Calculated properties

r2SCAN+rVV10 predicts that La4P3 (space group #220) has a cell volume per atom of 25.9 Å3/atom. r2SCAN meta-GGA gives Sr5Ca6 (space group #71) a cell volume per atom of 50.3 Å3/atom. r2SCAN meta-GGA gives MgNiRhGa (space group #216) a cell volume per atom of 13.3 Å3/atom. In the lab, Nd4S3Br6 (C2/c) shows a volume of 27.52 Å³/atom (diffraction). r2SCAN+rVV10 predicts that Nd4S3Br6 (space group #15) has a cell volume per atom of 27.7 Å3/atom. r2SCAN meta-GGA predicts that Sc4Hf2C3S3 (space group #15) has a cell volume per atom of 15.1 Å3/atom. r2SCAN meta-GGA predicts that ZrCrSi2 (space group Immm) has a cell volume per atom of 15.0 Å3/atom. r2SCAN meta-GGA predicts that Th3AmO8 (space group #166) has a cell volume per atom of 14.3 Å3/atom. r2SCAN meta-GGA gives Sc6IrGa3 (space group P21/m) a cell volume per atom of 19.3 Å3/atom. r2SCAN meta-GGA gives ScHfNi2Sb2 (space group #122) a cell volume per atom of 18.7 Å3/atom. As measured, HfV2 (Fd-3m) has a volume of 16.80 Å³/atom (diffraction). r2SCAN meta-GGA gives HfV2 (space group #139) a cell volume per atom of 17.3 Å3/atom. r2SCAN+rVV10 gives K2Pd2UTe4 (space group C2/m) a cell volume per atom of 29.6 Å3/atom. r2SCAN meta-GGA predicts that Ag12AlSn3 (space group #123) has a cell volume per atom of 18.3 Å3/atom. r2SCAN+U predicts that AgCu3Ni4O12 (space group #204) has a cell volume per atom of 9.3 Å3/atom. r2SCAN meta-GGA gives Ni2GeSi (space group Pmn21) a cell volume per atom of 12.6 Å3/atom. r2SCAN meta-GGA gives RbInSnF6 (space group #149) a cell volume per atom of 20.3 Å3/atom. r2SCAN meta-GGA predicts that Y8AsP3S4 (space group #166) has a cell volume per atom of 22.3 Å3/atom.